Compound & Symmetry & System & Method & Remark & Result & experiment \\
\hline
Al$_4$SeS$_3$Cl$_4$ & P3m1 & - & LDA & doubtful & m$_e$* 0.36 mₑ & - \\
chalcopyrite beryllium silicon nitride & - & +2% biaxial strain in the (110) plane & PET-MAD-S 1.6 (machine-learned potential) & - & energy relative to the unstrained structure 11.88 meV/atom; average in-plane stress (σ$_{xx}$ + σ$_{yy}$)/2 (tensile > 0) 10.88 GPa & - \\
calcium fluoroberyllate (CaBeF$_4$) & I4$_1$/a & +1.8% shear strain between [110] and [001] & optPBE-vdW & - & energy relative to the unstrained structure 0.501 meV/atom; τ 0.788 GPa & - \\
Ba$_2$BO$_3$Cl & P$\bar{3}$m1 & - & GGA-PBEsol & - & elastic stiffness c33 76.01 GPa; elastic stiffness c44 14.24 GPa; highest Γ-point phonon frequency of the simulation cell 1208 cm-1; VRH Poisson's ratio 0.311; v$_L$ (polycrystal) 4.329 km s⁻¹; polycrystalline shear wave velocity 2.265 km s⁻¹ & - \\
FeSi-type ruthenium monosilicide & P2$_1$3 & -1.5% uniaxial strain along [001] & r²SCAN & without LO-TO splitting & ω$_{max}$(Γ) 450 cm-1 & - \\
strontium orthosilicate (Sr$_2$SiO$_4$) & Fddd & - & GGA-PBEsol & - & bulk elastic modulus 91 GPa & - \\
Cd$_3$BeS$_2$Se$_2$ & R3m & - & PET-OMat-S (machine-learned potential) & - & Hill shear modulus 18.11 GPa; polycrystalline Young's modulus (Hill) 48.73 GPa; elastic stiffness c11 74.12 GPa; elastic stiffness c12 38.31 GPa; elastic stiffness c13 37.06 GPa; elastic stiffness c33 106.0 GPa & - \\
Mn6AlGaN2 & Fm-3m & - & rVV10+SOC & - & net magnetic moment μ 0.73 μB per atom & - \\
barium diphosphate (Ba$_2$P$_2$O$_7$) & C2/m & - & DD-RSH-CAM & - & calculated electronic band gap 9.04 eV & - \\
hexagonal MnCoGe & - & +2.4% biaxial strain in the (10-10) plane & r²SCAN & - & length of lattice vector c 5.452 Å; crystallographic density D$_x$ 7.867 g/cc; mean nearest-neighbor separation 2.444 Å; shortest Ge nearest-neighbour distance 2.331 Å; distance from germanium to the furthest atom in its first coordination sphere 2.751 Å; out-of-plane strain ε$_⊥$ for the (10$\bar{1}$0) orientation -1.622 % & MnCoGe (hexagonal Ni2In-type, P63/mmc): a = 4.087, c = 5.316 Å (X-ray diffraction) \\
Mn3CoRu5Bi3 & Imm2 & - & HSE06 & - & D(E) averaged from about 0.4 eV below to about 0.4 eV above E$_F$ 0.322 states/eV per atom; spin polarization near the Fermi level 34.64 %; maximum local spin moment 4.198 μ_B; MnRu$_2$Bi–MnCo$_2$Bi mixing energy (Fm$\bar{3}$m endmembers as reference) -14.19 meV/atom & - \\
Ti$_3$C$_2$ & R$\bar{3}$c & - & GGA-PBEsol & - & basal-plane resistivity due to electron-phonon scattering at 300 K 44.85 μΩ cm; e-ph resistivity at 300 K (I ∥ c) 69.05 μΩ cm; electron-phonon coupling parameter 0.404; electron mean free path (EMFP) at 300 K 3.436 nm & - \\
Mg$_2$Hg$_2$ZnS$_5$ & R3m & - & LAK & doubtful: it includes the strain energy of another functional's geometry & heat of formation -0.90 eV per atom & - \\
C$_2$BiO$_3$ & C2/m & - & HSE06+D3 & - & calculated electronic band gap 3.58 eV & - \\
AlGe3C3N & Pm & - & RPA@r2SCAN & - & heat of formation -0.08 eV per atom & - \\
K$_2$MgZnAs$_2$ & P$\bar{4}$m2 & - & HSE06 & - & calculated min. direct gap 1.393 eV & - \\
CsNaPtH2 & R3m & - & HSE06 & - & calculated electronic band gap 2.67 eV & - \\
RbVCl$_6$ & F$\bar{4}$3m & - & GGA-PBEsol & - & calculated electronic band gap 0.78 eV & - \\
Cu$_2$InAlS$_4$ & I$\bar{4}$2m & - & HISS & - & calculated electronic band gap 2.44 eV & - \\
Nb4Pt & Fmmm & - & LDA & - & D(E) averaged from about 0.2 eV below to about 0.2 eV above E$_F$ 1.064 states/eV per atom & - \\
YScSb & P4/nmm & - & r²SCAN & - & ρλ product along [001] 66.05 10⁻¹⁶ Ω m² & - \\
Zr$_2$Co & I4/mmm & - & PBEsol+DMFT & - & largest persistent d-electron local moment in the paramagnet 0.679 μ_B; largest equal-time local magnetic moment of any d shell 1.540 μ_B; effective mass enhancement 1.729 & - \\
MgLu3N & Pm-3m & - & MACE-MPA-0 (machine-learned potential) & - & v$_L$ (polycrystal) 4.128 km s⁻¹; polycrystalline shear wave velocity 2.253 km s⁻¹; Θ$_D$ (elastic) 271.1 K & - \\
niobium dioxyfluoride (NbO$_2$F) & Imma & - & HISS & - & calculated electronic band gap 4.21 eV & NbO2F (alloy, Pm-3m): band gap = 3.2 eV \\
HZO (HfZrO$_4$) & I$\bar{4}$m2 & at 2.5 GPa & GLLB-SC & - & calculated min. direct gap 7.457 eV & - \\
Cd$_3$Zn$_2$Se$_4$Te & Cm & - & GGA-PBEsol & - & heat of formation -0.55 eV per atom & - \\
Cd$_2$Hg$_3$S$_5$ & R3m & - & HISS & - & calculated min. direct gap 1.354 eV & - \\
InAlN$_2$ & R$\bar{3}$m & - & GLLB-SC & - & calculated min. direct gap 3.568 eV & Al0.5In0.5N (alloy, wurtzite, P63mc): optical gap = 2.56 eV (film, sputtered on sapphire, degenerate n-type 10^20-10^21 cm-3, Burstein-Moss shifted) \\
LiGeNO & Pmmn & - & MACE-MPA-0+D3(BJ) (machine-learned potential) & - & Hill shear modulus 115.2 GPa; polycrystalline Young's modulus (Hill) 271.8 GPa; VRH Poisson's ratio 0.180; v$_L$ (polycrystal) 7.584 km s⁻¹; polycrystalline shear wave velocity 4.736 km s⁻¹; Θ$_D$ (elastic) 750.7 K & - \\
HfZr2SiO8 & P-42m & - & MACE-MPA-0 (machine-learned potential) & - & lowest ω$_{opt}$(Γ) (< 0 if imaginary) 79.04 cm-1 & - \\
LuScIn$_4$S$_8$ & C2/m & - & PET-MAD-S 1.6 (machine-learned potential) & - & heat of formation -1.23 eV per atom & - \\
In$_2$Ga$_2$S$_3$Se & R3m & +2% biaxial strain in the (0001) plane & r2SCAN+D3(BJ) & - & lowest ω$_{opt}$(Γ) (< 0 if imaginary) 21.41 cm-1 & - \\